Simulation summary

Ta2O5 (tantalum pentoxide) (space group Pmm2, orthorhombic), +0.5% axial strain in the [001] direction; vdW-DF-C09; effective mass of electrons: 0.55 m_0
PbSrZr2O6 (space group Pmm2); MACE-MPA-0+D3(BJ) (machine-learned potential); ΔHf: -3.0 eV/atom
Li2ZnGe (space group Cmcm, orthorhombic); DFT (PBE) (remark: doubtful); electronic DOS in a window of about ±0.2 eV centered on the Fermi energy: 0.265 states/eV per atom
CrMoN2 (space group P-3m1, trigonal), +1.5% (0001) biaxial strain; PET-MAD-S 1.6 (machine-learned potential); elastic strain energy: 6.059 meV atom⁻¹; average in-plane normal stress (+ tensile, − compressive): 6.863 GPa
wolframite-type scandium tantalate (space group P2/c, monoclinic); DFT (PBE); ΔHf: -3.2 eV/atom
Cs2MnI6O18 (space group R-3); PBE+U; maximum site-projected spin moment: 3.160 μB
W2AlN3 (space group P-6m2, hexagonal); DFT (r2SCAN); ρ: 12.29 g cm⁻³; avg. NN distance rNN: 2.153 Å; unit-cell edge length a: 2.834 Å; lattice parameter c: 8.479 Å; average distance from the Al site to its 6 nearest neighbors: 2.128 Å
CeRu2Si2 (space group I4/mmm, tetragonal), -3% axial strain in the [100] direction; SCAN; maximum site-projected spin moment: 0.705 μB
Sr2OCl2 (space group Cmmm, orthorhombic), pressurized to 6 GPa; DFT (PBEsol); cell volume per atom: 21 Å³/atom
Bi2TaSbO8 (space group Cmmm, orthorhombic); SCAN (remark: doubtful: it includes the strain energy of another functional's geometry); energy relative to the Immm ordering: 0.163 meV atom⁻¹
TiN (titanium nitride); DFT (PBE); bulk elastic modulus: 276 GPa; vs lab value: bulk modulus 292 GPa
Cs2AgInI6 (space group P4/mmm, tetragonal); PET-OMAD-S (machine-learned potential); isotropic shear modulus μ (Hill approximation): 9.23 GPa; E_VRH: 24.03 GPa; stiffness matrix element C11: 40.42 GPa; stiffness matrix element C12: 10.81 GPa; stiffness matrix element C13: 10.88 GPa; stiffness matrix element C33: 35.67 GPa
HfGe2SiO8 (space group Pmmm); DFT (PBEsol); maximum distance from O to its first-shell neighbors: 2.025 Å
Al4TeSeS2 (space group P3m1, trigonal); hybrid DFT (HSE06); theoretical energy gap: 1.0 eV
In2GeGa2Te5 (space group R3m), -1.5% biaxial strain in the (0001) plane, other dimensions held; DFT (PBEsol); electronic DOS in a window of about ±0.2 eV centered on the Fermi energy: 0.404 states/eV per atom; average in-plane normal stress (+ tensile, − compressive): -1.775 GPa
PbBiFeTiO6 (space group Imm2, orthorhombic), -1.5% (100) biaxial strain; DFT (r2SCAN); cell volume per atom: 13 Å³/atom
GaNbO4 (gallium niobate) (space group P-4m2, tetragonal); DFT (PBEsol); cell volume per atom: 10 Å³/atom; vs lab value: GaNbO4 (C2): volume 12.59 Å³/atom (diffraction)
Hf3Ti4N7 (space group Immm, orthorhombic); PET-OMat-S (machine-learned potential); lowest Γ-point phonon frequency excluding acoustic modes (imaginary reported as negative): 84.03 cm-1
Rb2TeI6 (space group Fm-3m), on the lattice of Cs2TeI6; DFT (PBEsol); theoretical energy gap: 1.1 eV; vs lab value: unstrained Rb2TeI6 (P4/mnc): optical gap 1.43 eV (optical)
WMoS4 (space group P-6m2, hexagonal), -2% (0001) biaxial strain; PBE+D3(BJ); lowest Γ-point phonon frequency excluding acoustic modes (imaginary reported as negative): 34.51 cm-1; mean clamped-ion dielectric constant: 12.06; zero-frequency electronic refractive index (directional average): 3.473
4H-Ge (space group P63/mmc); DFT (r2SCAN); cell volume per atom: 23 Å³/atom; vs lab value: Ge (Fd-3m): volume 22.64 Å³/atom (298 K, diffraction)
TaNb3N4 (space group R-3m), at 1.5 GPa; DFT (PBEsol); cell volume per atom: 10 Å³/atom
YInAl2N4 (space group P2/m, monoclinic); PET-MAD-S 1.6 (machine-learned potential); ΔHf: -1.1 eV/atom
Zr2GeSiO8 (space group P3, trigonal), -0.75% axial strain in the [11-20] direction; rigid-ion Morse (force field); cell volume per atom: 25 Å³/atom
TaMoN2 (space group P-6m2, hexagonal); DFT (PBE); cell volume per atom: 11 Å³/atom
fluorite zirconia; DFT (r2SCAN); cell volume per atom: 11 Å³/atom; vs lab value: volume 11.34 Å³/atom (diffraction)
TaWMoRu (space group F-43m, cubic); MACE-MPA-0 (machine-learned potential); ΔHf: -0.1 eV/atom
In3GaSe2S2 (space group P3m1); PBE+D3(BJ) (remark: doubtful); mean clamped-ion dielectric constant: 7.853
MnTe (manganese telluride) (space group P63/mmc, hexagonal), +1.5% (11-20) biaxial strain; DFT-LDA; net spin moment: 0.0 μB/atom
YScInAlO6 (space group R3, rhombohedral), +1.5% axial strain in the [1-100] direction; DFT (PBE); elastic strain energy: 1.504 meV atom⁻¹; uniaxial stress σ (positive in tension): 2.758 GPa
BaSrMg4Bi4 (space group P-3m1), +2.4% uniaxial strain along [1-100]; MACE-MPA-0+D3(BJ) (machine-learned potential); elastic strain energy: 2.996 meV atom⁻¹; uniaxial stress σ (positive in tension): 1.246 GPa
YScGaN3 (space group P3m1, trigonal), in the unit cell of YScAlN3; hybrid DFT (HSE06); theoretical energy gap: 1.8 eV